## HfV$_{3}$CN$_{3}$ (Amm2, orthorhombic)
r²SCAN results
N(E) within ~0.2 eV of E$_{F}$: 0.523 states/eV per atom

## BaSrI$_{2}$Cl$_{2}$ (R3m, rhombohedral)
vdW-DF3-opt1 results
maximum phonon frequency at Γ (simulation cell): 150.6 1/cm

## HfPt$_{2}$Se$_{6}$ (P$\bar{3}$m1, trigonal), external pressure of 8 GPa
rVV10 results
remark: without LO-TO splitting
highest-frequency Γ mode without LO–TO splitting: 236 1/cm

## In2Ga5AlN8 (P3m1)
PBEsol results
theoretical direct band gap: 0.385 eV

## AlC$_{2}$ (P6/mmm, hexagonal), with the lattice vectors of AlB$_{2}$
HISS results
theoretical band gap E$_{g}$: 0.00 eV

## LaRh2Si2N (I4/mmm), +4.5% biaxial strain in the (100) plane
HISS results
N(E) within ~0.2 eV of E$_{F}$: 0.291 states/eV per atom
strain energy per atom: 55.20 meV atom⁻¹
mean in-plane stress σ$_{∥}$ (positive = tensile): 11.78 GPa

## RbTlO$_{2}$ (R$\bar{3}$m, rhombohedral)
HSE06@PBE results
theoretical direct band gap: 2.178 eV

## CdIn$_{2}$PbCl$_{6}$ (R3, rhombohedral)
PET-MAD-S 1.6 (machine-learned potential) results
elastic stiffness c44: 6.66 GPa
ν$_{VRH}$: 0.406
longitudinal acoustic velocity (polycrystalline average): 2.572 km s⁻¹
S-wave velocity of the polycrystalline material: 1.024 km s⁻¹
Debye temperature (elastic): 110.2 K

## YCsO2 (P63/mmc)
r²SCAN results
cell volume per atom: 20.6 A^3/atom

## hafnium trisulfide (P2$_{1}$/m, monoclinic), ε_[010] = -4.5%, uniaxial
r2SCAN+D3(BJ) results
a-axis lattice constant: 5.124 Å
lattice constant b: 3.423 Å
cell parameter along the c axis: 9.067 Å
density: 5.782 g/cm³
mean nearest-neighbour (NN) spacing: 2.309 Å
shortest Hf–X distance (X in the first shell): 2.546 Å
observed: HfS3 (monoclinic ZrSe3-type, P21/m): a = 5.114, b = 3.608, c = 8.974 Å (powder XRD, on the paper's own axes); unstrained HfS3 (P21/m): density = 5.7 g/cm³

## V$_{2}$Al (Cmcm, orthorhombic), +2% equibiaxial strain in (010)
r2SCAN+D3(BJ)-ATM results
N(E) within ~0.2 eV of E$_{F}$: 0.886 states/eV per atom
strain energy per atom: 6.375 meV atom⁻¹
mean in-plane stress σ$_{∥}$ (positive = tensile): 3.596 GPa

## ZrNbGa (I4/mmm, tetragonal)
PET-MAD-S 1.6 (machine-learned potential) results
cell volume per atom: 19.1 A^3/atom